Computed values

orthorhombic Au$_2$BaAs$_4$ in Fddd was studied in DFT (r2SCAN), where its bulk modulus equals 40 GPa. Measurements on CaCd2P2 (P-3m1) find a volume of 22.28 Å³/atom (diffraction). CaCd2P2 in P-3m1 was studied in DFT (r2SCAN), where its volume equals 22.4 Å³ per atom. orthorhombic Cs$_3$O$_4$ in Fdd2 was studied in DFT (r2SCAN), where its bulk modulus equals 25 GPa. Within the study of a defect (r2SCAN, against HSE06's band edges), the point defect Ir$_\text{Si}$ in tetragonal ordered Mg$_{0.5}$Zn$_{0.5}$SiAs$_2$ in I$\bar{4}$ is found to have a defect's formation energy in mid-gap, under the growth that favours it of 2.95 eV and a defect's formation energy in mid-gap on its cheapest site, under the growth that favours it of 2.95 eV. Experimentally, HfO2 (P21/c) has a formation enthalpy of -1140 kJ/mol (monoclinic, 298 K). Within DFT (LDA), monoclinic hafnium oxide is found to have an energy of formation of -3.87 eV per atom. hexagonal MnTiGe in P$\bar{6}$2m was studied in DFT (r2SCAN), where its density equals 6.36 g/cm³, its energy above competing phases equals -95 meV/atom, its cohesive energy equals 4.51 eV/atom and its states at Fermi level equals 0.36 per eV per atom. monoclinic bismuth magnesium titanate in P2$_1$/c was studied in r2SCAN+rVV10, where its net moment equals 0.00 μB per atom. tetragonal lanthanum tantalate in P4/nbm was studied in HSE06 with spin-orbit coupling where it matters, at 300 K, where its density-of-states mass of the electrons in HSE06 equals 1.41 mₑ.